Computed values

formula	space group	case	theory	E_f [eV per atom]	experiment
WRe3	P-6m2	-	DFT-r2SCAN	0.2	-
LuRu2P2	I4/mmm	-	DFT-r2SCAN	-1.1	-
TiTaMo	Cm	no spin	r2SCAN+rVV10	-0.1	-
Mg5NiO6	C2/m	-	DFT-r2SCAN	-2.7	-
Ni4Si	I4/m	-	DFT-r2SCAN	-0.3	-
Nd2Be2SiO7	P-421m	-	r2SCAN+rVV10	-3.4	-
Ag2HgGeTe3S	P1	-	r2SCANh	-0.2	-
orthorhombic calcium titanium trioxide	Pnma	-	r2SCAN+rVV10	-3.5	formation enthalpy = -1661 kJ/mol (perovskite, 298.15 K)
CrB-type HfAl	Cmcm	-	DFT-PBEsol	-0.4	formation enthalpy = -79.79 kJ/mol, or -0.4135 eV/atom (direct synthesis calorimetry)
MnAu4	I4/m	-	DFT-r2SCAN	-0.2	-
CaAg2SiSe4	I222	-	r2SCAN+rVV10	-0.8	-
Zn8Se7S	F-43m	-	DFT-HSE06	-0.9	-
TiCo6Ni	Fm-3m	-	DFT-r2SCAN	0.0	-
Hf3Nb2B6	Cmmm	-	DFT-r2SCAN	-0.9	-
La3MnFeS7	P63	-	DFT-r2SCAN	-1.9	-
Si2Se3	Pnma	-	r2SCAN+rVV10	-0.2	-
Sc2Cu2Zn15	R-3m	-	DFT-r2SCAN	-0.2	-
KNa2AsO4	I-42m	-	DFT-r2SCAN	-1.9	-
Ti2NbAl5	I4/mmm	-	DFT-r2SCAN	-0.4	-
Hf2CuAl3	R-3m	-	vdW-DF-cx	-0.4	-
TlSn2Te3	Immm	-	r2SCAN+rVV10	-0.3	-
CuGa2(SeO3)4	P21/c	-	r2SCAN+U+rVV10	-1.2	-
Sc4SiTe3	P2/c	-	r2SCAN+rVV10	-1.2	-
SrRhP	P21/c	-	r2SCAN+rVV10	-1.1	-